Calculated properties

crystal, symmetry, case, functional, calculated VBM–CBM gap [eV], expt.
AuInSb, P3m1, "(11-20) slab, 8.1 Å slab", DFT (PBEsol), 0.00, -
Sc₂Au₂Zn₃, C2/m, "(100) slab, 4.4 Å slab", HSE06 hybrid DFT, 0.00, -
Cu₃PS₂Se₂, Fmm2, -, DFT (PBEsol), 0.25, -
Zr₃SnO₈, P-43m, -, QSGW, 6.72, -
LaScO3, P21/m, "(001) surface, 12.8 Å film", HISS+SOC, 5.45, bulk LaScO3 (Pnma): band gap = 6.0 eV (onset of optical conductivity)
Fe₇Ni₃, C2/m, "(100) slab, 18.8 Å slab", HSE06 hybrid DFT, 0.00, -
La₃ZnIn₂, P4/mmm, -, r2SCAN meta-GGA, 0.00, -
MoWPt4, C2/m, -, TM, 0.00, -